Compound & Symmetry & Method & Remark & Formation energy [eV per atom] & experimental value \\
\hline
Bi$_{2}$O$_{2}$Se & #15 & vdW-DF2 & doubtful: it includes the strain energy of another functional's geometry & -0.82 & Bi2O2Se (I4/mmm): formation enthalpy = -0.9072 eV/atom (298 K, temperature dependence of measured decomposition pressure) \\